compound & symmetry & system & theory & remark & result & expt. \\
\hline
orthorhombic thallium(I) oxalate & Pbam & - & r2SCAN+rVV10 & - & atomic volume 15.2 A^3/atom & Tl2C2O4 (P21/c): volume = 15.88 Å³/atom (296 K, diffraction) \\
triclinic GdHf$_{3}$Ti$_{8}$O$_{23}$F & P1 & - & r2SCAN & the magnetic order is undecided & maximum local magnetic moment 6.84 Bohr magnetons; magnetization 0.19 T & - \\
trigonal LiMg$_{2}$IrAg$_{2}$ & P$\bar{3}$m1 & - & r2SCAN & - & calculated band-gap energy 0.00 eV & - \\
Sc3Fe5Co & P-3m1 & - & r2SCAN & - & E$_{f}$ -0.23 eV per atom & - \\
tetragonal BaPtSi$_{3}$ & I4mm & - & r2SCAN & - & surface energy for the energetically favored orientation and termination 0.68 J m⁻² & - \\
tetragonal V$_{3}$As$_{2}$O$_{9}$ & P4bm & - & r2SCAN+U & - & E$_{f}$ -2.06 eV per atom & - \\
rhombohedral Na$_{4}$MgCl$_{6}$ & R$\bar{3}$c & - & r2SCAN & - & E$_{f}$ -2.06 eV per atom & - \\
monoclinic La$_{2}$MnTaO$_{6}$ & P2$_{1}$/c & V$_{\mathrm{O}}^{0}$ defect & r2SCAN & - & total magnetic moment change ΔM upon vacancy formation 0.00 Bohr magnetons & - \\
tetragonal ordered Ta$_{0.5}$Nb$_{0.5}$C & I4$_{1}$/amd & - & r2SCAN & - & shear modulus G 222 GPa; elastic modulus 543 GPa & - \\
orthorhombic Pd$_{15}$Se$_{2}$ & Pmma & - & r2SCAN & - & D$_{calc}$ 10.58 g/cm³; energy relative to the most stable decomposition products 28 meV/atom; cohesive energy 3.99 eV per atom; DOS at E$_{F}$ 1.06 per eV per atom & - \\
orthorhombic Ir$_{2}$Ga & Pmma & V$_{\mathrm{Ir}}^{0}$ defect & r2SCAN & - & total magnetic moment change ΔM upon vacancy formation 0.00 Bohr magnetons & - \\
rhombohedral Zr$_{3}$Pt$_{2}$N$_{2}$ (0001) surface & R$\bar{3}$m & - & r2SCAN & - & surface energy σ 0.99 J m⁻² & - \\
monoclinic WMo$_{2}$S$_{14}$ & C2 & - & HSE06+D3 & - & calculated direct gap E$_{g}$^dir 2.35 eV; D$_{calc}$ 3.58 g/cm³ & - \\
orthorhombic ScGaS$_{3}$ & Pnma & - & r2SCAN+rVV10 & - & E$_{f}$ -1.50 eV per atom & - \\
tetragonal Cu$_{16}$ZnGa$_{6}$ZrB$_{8}$S$_{32}$ & P$\bar{4}$ & - & r2SCANh & - & total magnetic moment per atom 0.00 μ_B/atom & - \\
La15TcO15Se4S8F & Pm & - & r2SCAN & - & atomic volume 20.4 A^3/atom & - \\
hexagonal Pd$_{6}$Ge$_{2}$Bi & P$\bar{6}$2m & - & r2SCAN+rVV10 & - & bulk modulus B 153 GPa & - \\
orthorhombic Mo$_{2}$IrPt (001) surface & Pmma & - & r2SCAN & - & work function Φ 5.09 eV & - \\
Ti3Cd & Pm-3n & - & r2SCAN & - & atomic volume 17.6 A^3/atom & - \\
trigonal Th$_{2}$PO$_{2}$ & P$\bar{3}$m1 & - & r2SCAN & - & maximum local magnetic moment 0.08 Bohr magnetons; magnetization 0.09 T; absolute value of the spin polarization at E$_{F}$ 12 % & - \\
monoclinic Cs$_{4}$NaSnWO$_{3}$F$_{9}$ & Pm & - & HSE06 & - & calculated band-gap energy 5.59 eV & - \\
monoclinic Th$_{2}$CoGe$_{2}$ (112) surface & C2/m & - & r2SCAN & - & surface energy σ 1.17 J m⁻² & - \\
zircon-type YAsO4 & I41/amd & - & HSE06 & - & electron complexity factor (HSE06) 1; m$_{e}$* (HSE06, lightest direction) 0.45 mₑ; effective mass m* of electrons along the axis of largest mass from the HSE06 hybrid functional 0.50 mₑ; minimum vertical separation between the two lowest conduction bands near the CBM (HSE06) 1.95 eV; assured n-type complexity factor calculated with the HSE06 hybrid functional 1; assured electron DOS mass m$_{de}$ calculated with the HSE06 hybrid functional 0.47 mₑ & - \\
Ag2TiSbSe4 & Imma & - & r2SCAN+rVV10 & - & D$_{calc}$ 6.63 g/cm³; energy relative to the most stable decomposition products 107 meV/atom; cohesive energy 3.60 eV per atom; DOS at E$_{F}$ 0.10 per eV per atom & - \\
rhombohedral bismuth scandate & R3c & - & r2SCAN & - & ε$_{∞}$ (r2SCAN) 5.43 & - \\
orthorhombic InTa$_{2}$S$_{4}$ & Pmm2 & - & r2SCAN & - & E$_{f}$ -1.11 eV per atom & - \\
orthorhombic Ba$_{2}$CdAs$_{2}$ & Cmc2$_{1}$ & - & r2SCAN & - & shear modulus G 22 GPa; elastic modulus 56 GPa & - \\
orthorhombic Au$_{2}$Ge$_{3}$Si$_{2}$ & Pmma & - & r2SCAN & - & E$_{f}$ 0.07 eV per atom & - \\
monoclinic Mg$_{3}$HfTi$_{2}$N$_{6}$ (131) surface & C2/m & slab: large & the study of adsorption in HSE06+D4 (starting from r2SCAN's structures) & - & HSE06-D4 adsorption energy of CO -1.19 eV & - \\
tetragonal NiPb & P4/nmm & - & r2SCAN & - & D$_{calc}$ 10.49 g/cm³; energy relative to the most stable decomposition products 231 meV/atom; cohesive energy 3.50 eV per atom; DOS at E$_{F}$ 0.74 per eV per atom & - \\
cubic Mn$_{2}$Sc$_{3}$AlO$_{8}$ (100) surface & P4$_{3}$32 & - & r2SCAN+U & - & ionization potential (IP) 4.81 eV & - \\
rock-salt zinc sulfide & - & - & HSE06 & - & calculated direct gap E$_{g}$^dir 3.45 eV & ZnS (zinc-blende, F-43m): band gap = 3.67 eV (298 K, direct, optical absorption) \\